First-principles data

According to r2SCAN meta-GGA, the Hf8Cr8CuAg7S32 (1 1 0) surface in Fmm2 has an E_vac − E_VBM of 5.5 eV.
According to r2SCAN meta-GGA, the Ba2NF (10-14) surface in R-3m has an E_vac − E_VBM of 2.2 eV.
At the r²SCAN+rVV10 level, the AlKTe2 (1 1 0) surface in I4/mcm shows an E_vac − E_VBM of 3.4 eV.
According to r²SCAN+rVV10, the RbSbS3 (0 0 1) surface in P21 has an E_vac − E_VBM of 5.8 eV.
At the r2SCAN meta-GGA level, the In2Sr3O6 (1 0 1) surface in I4/mmm shows an E_vac − E_VBM of 4.7 eV.
At the r²SCAN+rVV10 level, the PdLi2O3 (1 0 -1) surface in C2/m shows an E_vac − E_VBM of 5.4 eV.
According to r2SCAN meta-GGA, the anosovite-type Ta3N5 (1 1 0) surface has an E_vac − E_VBM of 5.7 eV. In the lab, Ta3N5 (orthorhombic, Cmcm) shows an ionisation energy of 6.2 eV (nanostructure, UPS).
At the r²SCAN+rVV10 level, the Ho2TeSe2 (0 1 1) surface in Immm (remark: 4f levels left out) shows an E_vac − E_VBM of 5.8 eV.
At the r2SCAN meta-GGA level, the (001) surface of PbNi4O8 in P-1 shows an E_vac − E_VBM of 4.6 eV.
At the r2SCAN meta-GGA level, the (100) surface of rock-salt GaN in Fm-3m shows an E_vac − E_VBM of 4.8 eV. Measurements on GaN (P63mc) find an ionisation energy of 7.5 eV (p-type; sum of electron affinity and band gap).
At the r²SCAN+U+rVV10 level, the ScAuO2 (10-10) surface in P63/mmc shows an E_vac − E_VBM of 5.2 eV.
According to r²SCAN+rVV10, the KSbO3 (1 0 0) surface in Fd-3m has an E_vac − E_VBM of 6.3 eV.
According to r²SCAN+rVV10, the C6Te2F12 (0 1 1) surface in P21/c has an E_vac − E_VBM of 6.3 eV.
At the r²SCAN+rVV10 level, the Zn2Na2Se3 (2 0 -1) surface in C2/c shows an E_vac − E_VBM of 4.9 eV.
At the r²SCAN+rVV10 level, the β-CrK2O4 (0 0 1) surface (spin polarization neglected) shows an E_vac − E_VBM of 5.7 eV.
At the r²SCAN+D4 level, the ScSbSe3 (0 0 1) surface in P21/m shows an E_vac − E_VBM of 5.5 eV.
According to r2SCAN meta-GGA, the ordered Hg0.5Zn0.5S (11-20) surface in R3m has an E_vac − E_VBM of 5.9 eV.
At the r²SCAN+rVV10 level, the ordered CdSe0.2S0.8 (5 1 0) surface in Cmc21 shows an E_vac − E_VBM of 6.2 eV.
According to r²SCAN+rVV10, the MgBi2Ba3O9 (11-20) surface in P63/mmc has an E_vac − E_VBM of 6.2 eV.
At the r2SCAN meta-GGA level, the GaBi7Ag8K8Cl40 (1 1 2) surface in P-1 shows an E_vac − E_VBM of 6.3 eV.
At the r²SCAN+U level, the Mn3Ca2O8 (3 1 -1) surface in C2/m shows an E_vac − E_VBM of 5.9 eV.
At the r2SCAN meta-GGA level, the PbAgTlAs2S5 (1 1 1) surface in P-1 shows an E_vac − E_VBM of 5.3 eV.
At the r2SCAN meta-GGA level, the cubic antiperovskite Ba3SbN (1 1 0) surface shows an E_vac − E_VBM of 1.5 eV.
At the r2SCAN meta-GGA level, the alpha-ZnP2 (0 0 1) surface shows an E_vac − E_VBM of 5.2 eV.